DFT-PBEsol run on Mg3LaAl8 (space group P3m1) (remark: without LO-TO splitting) finished: highest zone-center phonon frequency = 392 cm-1
DFT (LDA) run on nickel disulfide (space group Pnnm), lattice fixed to that of NiSe2 (remark: without LO-TO splitting) finished: highest zone-center phonon frequency = 333 cm-1; vs measured: unstrained NiS2 (Pa-3): highest zone-centre phonon = 490 cm⁻¹ (Raman)
DFT (r2SCAN) run on Mo3Ni (space group Pm-3n) (remark: without LO-TO splitting) finished: highest zone-center phonon frequency = 286 cm-1
DFT (r2SCAN) run on In2Ga3P2As3 (space group Imm2), +2% biaxial strain in the (001) plane (remark: without LO-TO splitting) finished: highest zone-center phonon frequency = 337 cm-1
HSE12 run on YSc2InN (space group P4/mmm), [110] axis strained by +1.5%, remaining dimensions unchanged (remark: without LO-TO splitting) finished: highest zone-center phonon frequency = 479 cm-1
SevenNet-0 (machine-learned potential) run on Zn5MgS6 (space group C2/m) (remark: without LO-TO splitting) finished: highest zone-center phonon frequency = 279 cm-1
PET-OMat-S (machine-learned potential) run on Sr2PtAu (space group P4/mmm) (remark: without LO-TO splitting) finished: highest zone-center phonon frequency = 154 cm-1
SevenNet-0 (machine-learned potential) run on TiS (space group P63/mmc) (remark: without LO-TO splitting) finished: highest zone-center phonon frequency = 391 cm-1
SevenNet-0 (machine-learned potential) run on LaNiPtGa (space group R3m) (remark: without LO-TO splitting) finished: highest zone-center phonon frequency = 214 cm-1
r2SCAN+D3(BJ) run on Te4As3PI4 (space group P3m1), +1.6% [1-100] uniaxial strain (remark: without LO-TO splitting) finished: highest zone-center phonon frequency = 256 cm-1
PET-OMAD-S (machine-learned potential) run on potassium tetrachloroplatinate (space group P4/mmm) (remark: without LO-TO splitting) finished: highest zone-center phonon frequency = 334 cm-1; vs measured: highest zone-centre phonon = 333 cm⁻¹ (powder, Raman)
PET-OMAD-S (machine-learned potential) run on Ba2SrAs2 (space group P-3m1), (0001) biaxial strain, ε = -1.5% (remark: without LO-TO splitting) finished: highest zone-center phonon frequency = 153 cm-1
DFT-PBEsol run on 2H delafossite copper aluminum oxide, at p = 4 GPa (remark: without LO-TO splitting) finished: highest zone-center phonon frequency = 853 cm-1; vs measured: CuAlO2 (delafossite, R-3m) at ambient pressure: highest zone-centre phonon = 767 cm⁻¹ (powder, Raman spectroscopy)
DFT (r2SCAN) run on AgAu2TeSe3I (space group Cm), -1.5% [001] uniaxial strain (remark: without LO-TO splitting) finished: highest zone-center phonon frequency = 220 cm-1
DFT-PBEsol run on Lu2InBiO6 (space group R3) (remark: without LO-TO splitting) finished: highest zone-center phonon frequency = 592 cm-1
PET-MAD-S 1.6 (machine-learned potential) run on PdIn (space group Pm-3m), -1% biaxial strain in the (111) plane (remark: without LO-TO splitting) finished: highest zone-center phonon frequency = 143 cm-1
DFT (r2SCAN) run on RbLiWO4 (space group I-4) (remark: without LO-TO splitting) finished: highest zone-center phonon frequency = 962 cm-1
DFT-PBEsol run on K2CdGeTe4 (space group I-4) (remark: without LO-TO splitting) finished: highest zone-center phonon frequency = 224 cm-1
r2SCAN+D3(BJ) run on BiSbSTeSe (space group Cm), +2% (100) biaxial strain, out-of-plane dimension fixed (remark: without LO-TO splitting) finished: highest zone-center phonon frequency = 224 cm-1
DFT-PBEsol run on V4GaSn (space group P4/mmm), lattice fixed to that of V4GaGe (remark: without LO-TO splitting) finished: highest zone-center phonon frequency = 370 cm-1
DFT (r2SCAN) run on L12-ordered Fe3Pt, (111) biaxial strain, ε = +1.5% (remark: without LO-TO splitting) finished: highest zone-center phonon frequency = 288 cm-1
PET-OMat-S (machine-learned potential) run on Nb4ZnAlN2 (space group P-6m2) (remark: doubtful: it relaxed to a cell whose proportions differ from the given one's by over 8%; without LO-TO splitting) finished: highest zone-center phonon frequency = 511 cm-1
DFT (r2SCAN) run on Ta2VMnCo2 (space group C2/m) (remark: doubtful; without LO-TO splitting) finished: highest zone-center phonon frequency = 364 cm-1
hybrid DFT (HSE06) run on Ru2IrCuAl2 (space group F222) (remark: without LO-TO splitting) finished: highest zone-center phonon frequency = 402 cm-1
PET-OMat-S (machine-learned potential) run on TiMoRu3Co3 (space group P4mm) (remark: without LO-TO splitting) finished: highest zone-center phonon frequency = 236 cm-1
hybrid DFT (HSE06) run on CaHfGa (space group P4/nmm) (remark: without LO-TO splitting) finished: highest zone-center phonon frequency = 190 cm-1
EAM (force field) run on Au6Ag (space group P4/mmm) (remark: without LO-TO splitting) finished: highest zone-center phonon frequency = 153 cm-1
PET-OMAD-S+D3(BJ) (machine-learned potential) run on BiInSe3 (space group R3m) (remark: without LO-TO splitting) finished: highest zone-center phonon frequency = 192 cm-1
optB88-vdW run on LaPdZnSi2 (space group I-4m2), lattice fixed to that of LaPdZnGe2 (remark: without LO-TO splitting) finished: highest zone-center phonon frequency = 308 cm-1
hybrid DFT (HSE06) run on InGaB2N4 (space group Amm2) (remark: without LO-TO splitting) finished: highest zone-center phonon frequency = 963 cm-1
r2SCAN+D3(BJ) run on AsF4 (space group P1), at p = 1.5 GPa (remark: without LO-TO splitting) finished: highest zone-center phonon frequency = 747 cm-1
Stillinger-Weber (force field) run on CdZn4Se2Te3 (space group R3m), -2% uniaxial strain along [1-100] (remark: without LO-TO splitting) finished: highest zone-center phonon frequency = 316 cm-1